YbPS4 (I41/acd): theory against experiment

Volume. Calculations give 22.79 Å³/atom with DFT (r2SCAN). Experiment gives 22.49 Å³/atom (diffraction).